At the DFT (PBEsol) level, TiZrHf₂O₈ (space group C222) shows a V/N of 13.3 Å3/atom.
According to PET-MAD-S 1.6 (machine-learned potential), tetragonal magnesium hydride has a V/N of 10.0 Å3/atom. In the lab, it shows a volume of 10.27 Å³/atom (diffraction).
At the DFT (PBE) level, ZnBe₃O₄ (space group Amm2) (+2.25% uniaxial strain along [010]) shows a V/N of 8.8 Å3/atom.
According to PBE+D3(BJ), InGa3TeSe3 (space group P3m1) (at 1.5 GPa) has a V/N of 25.8 Å3/atom.
At the DFT (r2SCAN) level, Ni₃Pt₅Ge₂Si₆ (space group Pm) shows a V/N of 14.2 Å3/atom.
At the DFT (PBE) level, CsYTi2O6 (space group P4/mmm) (at 2.5 GPa) shows a V/N of 12.3 Å3/atom.
According to PET-OMat-S (machine-learned potential), VZnLa₂O₆ (space group P4/mmm) has a V/N of 12.3 Å3/atom.
According to PET-OMAD-S (machine-learned potential), ZnGeN2 (space group R3m) (-0.8% biaxial strain in the (0001) plane) has a V/N of 11.4 Å3/atom. In the lab, unstrained ZnGeN2 (Pna21) shows a volume of 11.40 Å³/atom (diffraction).
According to CHGNet 0.3.0 (machine-learned potential), NiAs-type platinum monobismuthide (space group P6₃/mmc) has a V/N of 23.6 Å3/atom. Measurements on PtBi (P63/mmc) find a volume of 22.13 Å³/atom (diffraction).
At the PBE+D3(BJ) level, GaInS₂ (space group P6̄m2) (at 2 GPa) shows a V/N of 22.6 Å3/atom.
At the DFT (PBEsol) level, SnTiBa₂O₆ (space group P4/mmm) (+2% uniaxial strain along [100]) shows a V/N of 13.5 Å3/atom.
According to PET-OMat-S (machine-learned potential), Pt5RuGe2Si (space group Pm) (-2% biaxial strain in the (100) plane) has a V/N of 15.3 Å3/atom.
At the MACE-MPA-0 (machine-learned potential) level, lead titanium oxide (space group R3m) shows a V/N of 13.0 Å3/atom. In the lab, PbTiO3 (P4mm) shows a volume of 12.62 Å³/atom (298 K, diffraction).
At the DFT (r2SCAN) level, Cs2CO3 (space group P63/mcm) shows a V/N of 20.6 Å3/atom. Experiment gives Cs2CO3 (P21/c) a volume of 21.21 Å³/atom (diffraction).
According to DFT (PBE), TiGeO4 (space group P-4m2) has a V/N of 10.3 Å3/atom.
At the DFT (PBEsol) level, SnSiO₃ (space group Cm) shows a V/N of 13.4 Å3/atom.
At the DFT (r2SCAN) level, AlCuAg₂ (space group P6̄m2) (at 4 GPa) shows a V/N of 14.9 Å3/atom.
At the DFT (r2SCAN) level, hafnium mononitride (space group P6₃/mmc) (+3.6% uniaxial strain along [0001]) shows a V/N of 11.8 Å3/atom. In experiments on unstrained HfN (Fm-3m), the volume is 11.53 Å³/atom (diffraction).
At the DFT (PBEsol) level, Li3Ga (space group Fm-3m) shows a V/N of 15.5 Å3/atom.
According to PBE+D3(BJ), W2MoVS8 (space group Pmm2) (-2% uniaxial strain along [001]) has a V/N of 16.8 Å3/atom.
At the LAK level, TiHfSn₂O₆ (space group Amm2) shows a V/N of 13.9 Å3/atom.
According to DFT (PBE), cuprous bromide (space group Pa3̄) (at 2 GPa) has a V/N of 20.4 Å3/atom. Experimentally, CuBr (F-43m) at ambient pressure has a volume of 23.03 Å³/atom (diffraction).
According to DFT-LDA, Al₂Ga₂In₃P₇ (space group R3m) has a V/N of 21.9 Å3/atom.
According to PET-OMat-S (machine-learned potential), VTiHfN₃ (space group P3m1) (+0.8% biaxial strain in the (10-10) plane) has a V/N of 10.2 Å3/atom.